- Sc4NiRh2Au (R-3m): r²SCAN shear modulus 40.8 GPa, E 111 GPa, lateral contraction ratio ν 0.36, volumetric mass density 7.79 g/cm3, bulk modulus B 130 GPa, universal elastic anisotropy index 0.22
- Cr3Fe3GeAs2 (No. 189): r²SCAN shear modulus 61.3 GPa, E 150 GPa, lateral contraction ratio ν 0.22, volumetric mass density 7.08 g/cm3, bulk modulus B 89.0 GPa, universal elastic anisotropy index 0.02
- Y3Pd2Pt (No. 11): r²SCAN shear modulus 31.2 GPa, E 84.5 GPa, lateral contraction ratio ν 0.35, volumetric mass density 8.42 g/cm3, bulk modulus B 95.3 GPa, universal elastic anisotropy index 0.43
- Ca2ZrMoO6 (No. 14): r2SCAN+U shear modulus 87.8 GPa, E 225 GPa, lateral contraction ratio ν 0.28, volumetric mass density 4.84 g/cm3, bulk modulus B 170 GPa, universal elastic anisotropy index 0.27
- La2MgFeO6 (C2/m): r2SCAN+U shear modulus 73.3 GPa, E 189 GPa, lateral contraction ratio ν 0.29, volumetric mass density 6.30 g/cm3, bulk modulus B 149 GPa, universal elastic anisotropy index 0.42
- TaCoNiPt (No. 47): r²SCAN shear modulus 123 GPa, E 316 GPa, lateral contraction ratio ν 0.28, volumetric mass density 15.5 g/cm3, bulk modulus B 240 GPa, universal elastic anisotropy index 0.40
- CdMoO2(PO4) (No. 14): r2SCAN+U shear modulus 47.4 GPa, E 125 GPa, lateral contraction ratio ν 0.32, volumetric mass density 4.81 g/cm3, bulk modulus B 114 GPa, universal elastic anisotropy index 0.25
- MgMn2O4 (Cm): r2SCAN+U shear modulus 64.3 GPa, E 170 GPa, lateral contraction ratio ν 0.33, volumetric mass density 4.38 g/cm3, bulk modulus B 163 GPa, universal elastic anisotropy index 0.84; vs experiment: MgMn2O4 (tetragonal spinel, I41/amd): bulk modulus = 156 GPa (high-pressure synchrotron powder XRD)
- Fe4ZnAl5 (No. 47): r²SCAN shear modulus 74.2 GPa, E 186 GPa, lateral contraction ratio ν 0.25, volumetric mass density 5.44 g/cm3, bulk modulus B 125 GPa, universal elastic anisotropy index 1.0
- AgIr4S8 (No. 12): r²SCAN shear modulus 53.7 GPa, E 140 GPa, lateral contraction ratio ν 0.31, volumetric mass density 8.24 g/cm3, bulk modulus B 118 GPa, universal elastic anisotropy index 0.43
- SrTl3 (Pm-3m): r²SCAN shear modulus 15.4 GPa, E 40.0 GPa, lateral contraction ratio ν 0.30, volumetric mass density 9.61 g/cm3, bulk modulus B 33.1 GPa, universal elastic anisotropy index 0.28
- Sc3AlC3 (No. 51): r²SCAN shear modulus 65.7 GPa, E 162 GPa, lateral contraction ratio ν 0.24, volumetric mass density 3.20 g/cm3, bulk modulus B 101 GPa, universal elastic anisotropy index 0.13
- NH4InCl4 (No. 88): r2SCAN+rVV10 shear modulus 6.0 GPa, E 16.2 GPa, lateral contraction ratio ν 0.34, volumetric mass density 2.51 g/cm3, bulk modulus B 16.7 GPa, universal elastic anisotropy index 1.2
- CdIn2Se4 (I-42m): r2SCAN+rVV10 shear modulus 16.3 GPa, E 42.4 GPa, lateral contraction ratio ν 0.30, volumetric mass density 5.50 g/cm3, bulk modulus B 34.9 GPa, universal elastic anisotropy index 1.7; vs experiment: CdIn2Se4 (tetragonal pseudocubic, P-42m): density = 5.54 g/cm³
- Tm2Pd2In (P4/mbm): r²SCAN shear modulus 38.8 GPa, E 103 GPa, lateral contraction ratio ν 0.33, volumetric mass density 10.5 g/cm3, bulk modulus B 98.6 GPa, universal elastic anisotropy index 0.19
- KCu4AsS4 (No. 4): r²SCAN shear modulus 20.8 GPa, E 54.4 GPa, lateral contraction ratio ν 0.31, volumetric mass density 4.26 g/cm3, bulk modulus B 45.5 GPa, universal elastic anisotropy index 0.35
- Sr5Zn6 (No. 65): r²SCAN shear modulus 10.8 GPa, E 28.6 GPa, lateral contraction ratio ν 0.33, volumetric mass density 4.22 g/cm3, bulk modulus B 27.4 GPa, universal elastic anisotropy index 0.73
- CaLa5Sn3 (No. 193): r²SCAN shear modulus 25.0 GPa, E 63.4 GPa, lateral contraction ratio ν 0.27, volumetric mass density 6.24 g/cm3, bulk modulus B 45.7 GPa, universal elastic anisotropy index 0.37
- TaNbB3 (No. 63): r²SCAN shear modulus 228 GPa, E 546 GPa, lateral contraction ratio ν 0.20, volumetric mass density 10.2 g/cm3, bulk modulus B 300 GPa, universal elastic anisotropy index 0.12
- Li4Al3Ge3O12Br (No. 218): r²SCAN shear modulus 30.1 GPa, E 76.6 GPa, lateral contraction ratio ν 0.27, volumetric mass density 3.08 g/cm3, bulk modulus B 55.6 GPa, universal elastic anisotropy index 0.67
- Dy(NO3)3 (No. 14): r2SCAN+rVV10 shear modulus 15.8 GPa, E 40.1 GPa, lateral contraction ratio ν 0.27, volumetric mass density 3.68 g/cm3, bulk modulus B 26.0 GPa, universal elastic anisotropy index 1.6
- ReNClF5 (P21/m): r2SCAN+rVV10 shear modulus 7.9 GPa, E 20.3 GPa, lateral contraction ratio ν 0.29, volumetric mass density 4.48 g/cm3, bulk modulus B 13.5 GPa, universal elastic anisotropy index 8.3
- CuNbO3F (No. 2): r²SCAN shear modulus 44.6 GPa, E 115 GPa, lateral contraction ratio ν 0.30, volumetric mass density 4.95 g/cm3, bulk modulus B 67.3 GPa, universal elastic anisotropy index 4.7
- Ca2MgBiN (No. 123): r²SCAN shear modulus 53.7 GPa, E 126 GPa, lateral contraction ratio ν 0.17, volumetric mass density 5.12 g/cm3, bulk modulus B 64.3 GPa, universal elastic anisotropy index 0.25
- pyrochlore lanthanum dititanate: r²SCAN shear modulus 94.4 GPa, E 243 GPa, lateral contraction ratio ν 0.29, volumetric mass density 5.69 g/cm3, bulk modulus B 189 GPa, universal elastic anisotropy index 0.03; vs experiment: La2Ti2O7 (monoclinic layered perovskite, P21): density = 5.78 g/cm³ (theoretical density from unit cell)
- Ba6Mn5O15 (No. 155): r2SCAN+U shear modulus 50.1 GPa, E 130 GPa, lateral contraction ratio ν 0.29, volumetric mass density 5.90 g/cm3, bulk modulus B 103 GPa, universal elastic anisotropy index 0.58
- La2MoC2 (P42/mnm): r²SCAN shear modulus 58.9 GPa, E 151 GPa, lateral contraction ratio ν 0.28, volumetric mass density 7.25 g/cm3, bulk modulus B 113 GPa, universal elastic anisotropy index 0.19
- GdNbO4 (P2/c): r²SCAN shear modulus 67.7 GPa, E 178 GPa, lateral contraction ratio ν 0.31, volumetric mass density 6.90 g/cm3, bulk modulus B 157 GPa, universal elastic anisotropy index 0.24; vs experiment: GdNbO4 (C2/c): bulk modulus = 164 GPa (powder, high-pressure X-ray diffraction)
- K2Li2PaSe4 (No. 12): r2SCAN+rVV10 shear modulus 18.0 GPa, E 45.5 GPa, lateral contraction ratio ν 0.26, volumetric mass density 4.50 g/cm3, bulk modulus B 32.0 GPa, universal elastic anisotropy index 0.84
- Zr8C4ON3 (No. 166): r²SCAN shear modulus 167 GPa, E 407 GPa, lateral contraction ratio ν 0.22, volumetric mass density 6.89 g/cm3, bulk modulus B 239 GPa, universal elastic anisotropy index 0.04
- Na2BO2(OH) (No. 62): r²SCAN shear modulus 15.2 GPa, E 41.7 GPa, lateral contraction ratio ν 0.37, volumetric mass density 2.41 g/cm3, bulk modulus B 50.5 GPa, universal elastic anisotropy index 25
- Ca3Zn8In3 (No. 71): r²SCAN shear modulus 30.5 GPa, E 77.8 GPa, lateral contraction ratio ν 0.27, volumetric mass density 5.78 g/cm3, bulk modulus B 57.5 GPa, universal elastic anisotropy index 1.0